{"formula": "cubic scandium thorium oxide Sc2Th2O7", "sg": "Fd-3m, no. 227", "xc": "r2SCAN", "formation energy [eV/atom]": -3.89}
{"formula": "Y2IrSi", "sg": "Amm2", "case": "(001) surface", "xc": "r2SCAN", "surface energy [J/m2]": 1.04}
{"formula": "orthorhombic scandium hafnium tantalum nitride Sc5HfTaN8(110) slab", "sg": "Immm, no. 71", "xc": "r2SCAN", "remark": "may be polar", "surface energy [J/m2]": 1.32}
{"formula": "triclinic platinum titanium oxide PtTi15O32", "sg": "P1, no. 1", "xc": "r2SCAN", "shear modulus [GPa]": 89, "Young's modulus [GPa]": 233}
{"formula": "rhombohedral hafnium mercury nitride Hf3Hg2N2(0001) slab", "sg": "R-3m, no. 166", "xc": "r2SCAN", "work function [eV]": 4.50}
{"formula": "orthorhombic Na2LaO5P", "sg": "Pna21, no. 33", "xc": "PBEsol", "shear modulus [GPa]": 34, "Young's modulus [GPa]": 84}
{"formula": "hexagonal ordered W0.75Mo0.25C", "sg": "P-6m2, no. 187", "xc": "PBEsol", "bulk modulus [GPa]": 401}
{"formula": "rhombohedral sodium holmium selenide NaHoSe2", "sg": "R-3m, no. 166", "xc": "r2SCAN+rVV10", "remark": "4f moments left out", "magnetic moment [μB/atom]": 0.00}
{"formula": "orthorhombic iron diboride (FeB2)", "sg": "Pmmn, no. 59", "xc": "r2SCAN", "volume [Å³/atom]": 7.6, "experiment": "FeB2 (P6/mmm): volume = 8.12 Å³/atom (diffraction)"}
{"formula": "α-PbSnF4", "sg": "P4/nmm", "xc": "PBEsol", "magnetic moment [μB/atom]": 0.00}
{"formula": "delafossite AgLuO2", "sg": "R-3m, no. 166", "xc": "r2SCAN", "magnetic moment [μB/atom]": 0.00}
{"formula": "tetragonal lithium manganese dioxide (LiMnO2)", "sg": "I41/a, no. 88", "xc": "r2SCAN+U", "formation energy [eV/atom]": -2.14, "experiment": "LiMnO2 (Pmmn): formation enthalpy = -839.4 kJ/mol, or -2.175 eV/atom (powder, 300 K)"}
{"formula": "BaBe2As2", "sg": "I4/mcm", "xc": "HSE06", "computed least direct gap [eV]": 1.81, "computed band gap with spin-orbit coupling [eV]": 1.46}
{"formula": "orthorhombic strontium iridium beryllium boride SrIr2BeB", "sg": "Fdd2, no. 43", "xc": "r2SCAN", "volume [Å³/atom]": 16.1}
{"formula": "cubic yttrium copper aluminum oxide YCu3Al4O12", "sg": "Im-3, no. 204", "xc": "r2SCAN", "remark": "the crystal is unstable", "energy to give off O2 [eV per molecule]": -0.01}
{"formula": "LiCuZnSiS4", "sg": "I-4", "xc": "r2SCAN", "volume [Å³/atom]": 18.4}
{"formula": "Mg6B14O26(SO4)", "sg": "R3", "xc": "r2SCAN", "magnetic moment [μB/atom]": 0.00}
{"formula": "tetragonal palladium monoselenide (PdSe)", "sg": "P42/m, no. 84", "xc": "HSE06", "volume [Å³/atom]": 19.9, "experiment": "PdSe (P42/mbc): volume = 19.50 Å³/atom (153 K, diffraction)"}
{"formula": "rhombohedral ordered Ta7Te3.5Se9.5", "sg": "R3, no. 146", "xc": "r2SCAN+rVV10", "bulk modulus [GPa]": 61}
{"formula": "orthorhombic calcium magnesium telluride CaMg2Te3", "sg": "Pnnm, no. 58", "xc": "r2SCAN+rVV10", "computed band gap [eV]": 2.34}
{"formula": "Te", "sg": "R-3m", "case": "no spin", "xc": "r2SCAN+rVV10", "volume [Å³/atom]": 31.9, "experiment": "Te (P3121): volume = 33.94 Å³/atom (diffraction)"}
{"formula": "cubic chromium mononitride", "case": "V_N⁰, under nitrogen-rich conditions", "xc": "r2SCAN", "formation energy [eV]": 2.20}
{"formula": "Zn3BeTe4", "sg": "I-42m", "case": "(110) surface", "xc": "r2SCAN+rVV10", "surface energy [J/m2]": 0.47}
{"formula": "tetragonal ordered Mg0.8Zn0.2S", "sg": "I4/m, no. 87", "xc": "r2SCAN", "density [g/cm³]": 3.10, "energy above competing phases [meV/atom]": 70, "cohesive energy [eV/atom]": 3.77}
{"formula": "rhombohedral sodium zirconium tantalum nitride NaZr2TaN4", "sg": "R-3m, no. 166", "xc": "r2SCAN", "mean surface energy of the equilibrium shape [J/m²]": 1.15, "share of the equilibrium shape on its main form of face [%]": 78, "flatness of the equilibrium shape": 1.35, "elongation of the equilibrium shape": 1, "sphericity of the equilibrium shape": 0.83, "formation energy of a 5 nm particle [eV per atom]": -1.316}
{"formula": "tetragonal RbSr2Y2Ge2O12As", "sg": "I41/acd, no. 142", "case": "Ga_Ge", "xc": "derived from HSE06, and from the study of a defect (r2SCAN, against HSE06's band edges, with one trapped carrier's self-interaction removed)", "distance of the dopant's acceptor level from the nearer band edge [eV]": 1.84}
{"formula": "CaSnAs2", "sg": "I-42d", "xc": "r2SCAN", "computed least direct gap [eV]": 1.23}
{"formula": "tetragonal intermetallic V3Re4Al(116) slab", "sg": "I4/mmm, no. 139", "xc": "r2SCAN", "work function [eV]": 4.61}
{"formula": "orthorhombic titanium zinc nitride Ti2ZnN(010) slab", "sg": "Cmcm, no. 63", "xc": "r2SCAN", "adsorption energy of whole H2O in r2SCAN [eV]": -0.42}
{"formula": "orthorhombic rubidium chromium selenide Rb3CrSe4(101) slab", "sg": "Pnma, no. 62", "xc": "r2SCAN+rVV10", "surface energy [J/m2]": 0.33}
{"formula": "Yb2HfTa2C5", "sg": "R-3m", "xc": "r2SCAN", "remark": "the magnetic order is undecided", "magnetic moment [μB/atom]": 0.00}
{"formula": "Sn3Ge5S12", "sg": "P21", "xc": "r2SCAN", "magnetic moment [μB/atom]": 0.00}